Calculated properties

compound  symmetry  functional  result  experiment
W15Mo16Pd  F-43m  r2SCAN  net magnetic moment 0.00 μB/atom  -
Sr₂ZnN₂  I4/mmm, tetragonal  r2SCAN+rVV10  volume 18.8 Å³/atom  volume = 19.24 Å³/atom (diffraction)